First-principles data

At the r2SCAN+rVV10 level, Tl2AlSe2Br (I-4m2) shows a net spin moment of 0.0 μB/atom.
At the DFT-r2SCAN level, LuCu2ScO4 (P-3m1) shows a ρ_calc of 6.27 g/cm³, an E_hull (compound itself excluded from the hull) of 40 meV per atom and an atomisation energy per atom of 6.00 eV atom⁻¹.
According to r2SCAN+rVV10, Fe5S12 (C2/m) has a heat of formation of -0.4 eV atom⁻¹.
According to r2SCAN solubility by mass action in a pair-diffusion simulation, a doped Si layer (d = 27 nm, N_P = 4×10²⁰ cm⁻³) on a substrate with N_B = 1×10¹⁸ cm⁻³ after t = 0.007 s at T = 1250 °C has an electrically active impurity concentration at the surface of 30.5 10¹⁹ cm⁻³.
According to DFT-r2SCAN, LaLuCu4 (P6/mmm) has a V/N of 19 Å³ per atom.
At the DFT-r2SCAN level, Ca2P2Se6 (R-3) shows a net spin moment of 0.0 μB/atom.
According to r2SCAN+rVV10, HfPtPb (Cmcm) has a heat of formation of -0.6 eV atom⁻¹.
According to HSE06+D3, ZrNF (Pmmn) has a computed energy band gap of 3.2 eV.
According to DFT-r2SCAN, Zr9Pb2C8 (R-3m) has a ρ_calc of 7.72 g/cm³, an E_hull (compound itself excluded from the hull) of 38 meV per atom, an atomisation energy per atom of 7.08 eV atom⁻¹ and an electronic density of states at the Fermi level N(EF) of 0.30 per eV per atom.
According to DFT-r2SCAN, VCu4Sb (P4/mmm) has a net spin moment of 0.0 μB/atom.
At the r2SCAN-D4 level, SiO2 zeolite TON with 2 bridging CF2 groups shows a host–guest binding energy for H2O of 37.2 kJ/mol and a mass density (ρ) of 2.05 g/cm³.
According to DFT-HSE06, YBiO2Cl2 (Imma) has a computed smallest direct gap of 5.44 eV.
At the DFT-r2SCAN level, Sr4TiTe2O12 (P4/m) shows a V/N of 13 Å³ per atom.
At the PBEsol level, HfO2: the (−111) surface of monoclinic HfO2 with 1 O and 4 H added, structure 53e84e shows a ΔE vs. initial structure of -2.47 eV.
According to DFT-r2SCAN, LaB3O6 (Pca21) has a stabilisation energy of the self-trapped hole relative to the delocalised hole of 1.14 eV and an energy of the self-trapped hole level above the valence band maximum of 2.86 eV.
According to DFT-r2SCAN, GdRh2B2C (I4/mmm) (substrate: Fe(001)) has an epitaxial strain on Fe(001) (best simple match) of 7.0 %, an ε_misfit on Fe(001) (best match with symmetry retained) of 7.0 %, an in-plane strain for the best simple symmetry-conserving match to the iron (001) substrate of 7.0 % and a MCIA on the iron (001) substrate for mismatch up to 2% of 74 Å².
At the DFT-r2SCAN level, the neutral oxygen vacancy in KVTeO6 (P3) shows a M_tot(with vacancy) − M_tot(pristine) of 0.00 Bohr magnetons.
At the PBEsol level, Si: the Si(001) surface with 1 As, 2 P and 2 H added, structure 1d59ef shows a ΔE vs. initial structure of -0.02 eV.
At the r2SCAN+rVV10 level, ThNbRh (P4/nmm) shows a net spin moment of 0.0 μB/atom.
According to the learned potential PET-MAD, at its own relaxed structure and not DFT's, Hf2Tl2B (P-3m1) has a mean atomic volume of the MLFF-optimized structure of 20.40 Å³ per atom, a MLFF-predicted E_form after MLFF relaxation of -0.292 eV atom⁻¹ and an energy relative to competing phases from a machine-learning potential at its own optimized geometries of 84 meV per atom.
At the DFT-r2SCAN level, rock-salt ZrS shows a ρ_calc of 5.74 g/cm³, an E_hull (compound itself excluded from the hull) of 298 meV per atom, an atomisation energy per atom of 5.88 eV atom⁻¹ and an electronic density of states at the Fermi level N(EF) of 0.66 per eV per atom.
At the DFT-r2SCAN level, TiMoN2 (P6_3/mmc) shows a net spin moment of 0.0 μB/atom.
At the DFT-HSE06 level, NaYO2 (C2/m) shows a computed energy band gap of 6.0 eV.
At the DFT-r2SCAN level, the (111) surface of BaPbP (P4/nmm) shows an electron work function of 3.4 eV.
According to DFT-r2SCAN, KNdTi2O6 (P2/m) (remark: 4f levels left out) has a computed smallest direct gap of 2.78 eV.
According to DFT-r2SCAN, Zn (P-3m1) has a computed energy band gap of 0.0 eV. In the lab, Zn (P63/mmc) shows a band gap of 0 eV (a metal, no gap).
At the HSE06+D3 level, Nb6Mo3O18(SeO3)4(SeO4)2 (C2) shows a heat of formation of -1.7 eV atom⁻¹.
At the effective-mass theory with HSE06 parameters and dopant level level, GaAs with 2×10¹³ cm⁻³ Ge at +0.6% strain (remark: the next with an even envelope) shows a spacing to the next energy level of 20.1 meV.
At the DFT-r2SCAN level, SrLaAlO4 (Cmcm) shows a ρ_calc of 5.94 g/cm³ and an atomisation energy per atom of 6.40 eV atom⁻¹. As measured, SrLaAlO4 (tetragonal, I4/mmm) has a density of 5.93 g/cm³.
At the DFT-r2SCAN level, Ac2ThN2 (P-3m1) (non-spin-polarized) shows a heat of formation of -1.2 eV atom⁻¹.
At the r2SCAN+rVV10 level, LiSr2Cu3Se4 (Pm) shows a net spin moment of 0.0 μB/atom.
According to DFT (LDA), the (001) surface of NaSrPd4 (Cmmm) has a surface energy γ of 1.3 J/m2.